DFT results

CdHgZn2S4 (space group No. 8), ε_biax = -1% in the (100) plane; AM05; calculated smallest direct gap 1.010 eV
ilmenite MgTiO3; HSE03; calculated smallest direct gap 4.979 eV; vs lab value: band gap 3.7 eV (298 K)
Pb4Mg4S7Se (space group No. 8), ε_biax = +1% in the (100) plane; HSE06@PBE; calculated smallest direct gap 2.270 eV
Hf2ZrTiO8 (space group No. 21); HSE06; calculated smallest direct gap 4.639 eV
LuY2Ni3Sb3 (space group No. 156); revPBE; calculated smallest direct gap 0.957 eV
ordered Mg0.75Zn0.25O (space group No. 65), ε_biax = -1.2% in the (001) plane; HSE06+D3(BJ)-ATM; calculated smallest direct gap 5.441 eV
W2MoS4Se2, atomically thin sheet, strained +1% along both in-plane axes; HSE06@PBE; calculated smallest direct gap 2.226 eV
GeSiO4 (space group Cmmm); HSEsol; calculated smallest direct gap 4.623 eV
ZnSnF6 (space group No. 6), ε_biax = -1% in the (100) plane; HSE06@PBE; calculated smallest direct gap 4.114 eV
BaCaZr2O6 (space group No. 65); PBE0; calculated smallest direct gap 5.603 eV
Cd3Se2Te (space group No. 36), ε_biax = +2% in the (010) plane; HSE06@PBE; calculated smallest direct gap 1.034 eV
Mg2AsF (space group No. 166), 10 GPa; HSE06; calculated smallest direct gap 2.569 eV
CdI2-type HfSe2, strained +3.6% in shear between [11-20] and [0001]; GW (G0W0@PBE); calculated smallest direct gap 1.992 eV; vs lab value: unstrained HfSe2 (1T, P-3m1): smallest direct gap 2.02 eV (reflectivity)
MgZnNBr (space group No. 160), 1.5 GPa; LDA; calculated smallest direct gap 1.325 eV
ScAlAs2 (space group No. 160); rSCAN; calculated smallest direct gap 2.018 eV
Ga3PAs2 (space group No. 156), ε_biax = +1.5% in the (0001) plane; optB86b-vdW; calculated smallest direct gap 0.292 eV